In the lab, bulk HfO2 (phase not stated) shows a band gap of 5.5 eV (bulk). When the (1 0 0) face of t-HfO2 (film thickness 19.7 Å) is calculated with HSE06@PBE, the calculated energy band gap is 5.49 eV. Measurements on bulk Sn (α, Fd-3m) find a band gap of 0.0 eV (0 K). We ran GGA-PBE on the (10-10) face of hexagonal diamond Sn (d_slab = 11.9 Å, hydrogen termination) and found that its calculated energy band gap is 0.00 eV. As measured, Pb2WO5 (C2/m) has an optical gap of 3.9 eV (at an unstated temperature, by ultraviolet and visible reflectance, on a powder). We ran HSE06@PBE on the lead tungsten oxide Pb2WO5 in C2/m, no. 12 and found that its calculated energy band gap is 4.23 eV. When Al4GaAs3Sb2 in R3m is calculated with GGA-PBE (remark: doubtful: the gap is so narrow that the bands may be crossed or inverted), the calculated energy band gap is 0.05 eV. In the lab, bulk GeO2 (hexagonal, quartz type, P3121) shows a band gap of 6.6 eV. We ran GGA-PBEsol on the (0001) surface of alpha-quartz GeO2 in P3221 (5.7 Å film) and found that its calculated energy band gap is 1.91 eV. When Al6PAs5 in Pm is calculated with HSE06@PBE, the calculated energy band gap is 2.01 eV. When ordered Cd0.5Hg0.5S0.5Se0.5 in R3m, no. 160 is calculated with HSE, the calculated energy band gap is 0.84 eV. When a (111) film of LuGa3 (about 10 Å thick) is calculated with PBE+D3(BJ), the calculated energy band gap is 0.00 eV. We ran HSE03 on the ruthenium palladium germanide RuPdGe2 in Pmn21, no. 31 (remark: doubtful: the step to a band edge, which was taken from another method's bands, may not hold here) and found that its calculated energy band gap is 0.00 eV. When bulk Sb2S3 (orthorhombic, Pnma) is measured, the band gap is 1.7 eV (300 K). We ran SCAN on a freestanding sheet of Sb2S3 in C2/m, no. 12 (2-layer) and found that its calculated energy band gap is 1.22 eV. As measured, bulk Sn3N4 (γ, spinel, Fd-3m) has a band gap of 1.55 eV. When the (0001) face of beta-Sn3N4 (film thickness 6.9 Å) is calculated with HSE, the calculated energy band gap is 0.94 eV. As measured, ZrGeTe4 (Cmc21) has an optical gap of 0.5 eV (roughly, an indirect gap, at room temperature, from a Tauc plot, on bulk flakes). When ZrGeTe4 in Cmc21, no. 36 is calculated with HSE06@PBE, the calculated energy band gap is 0.90 eV.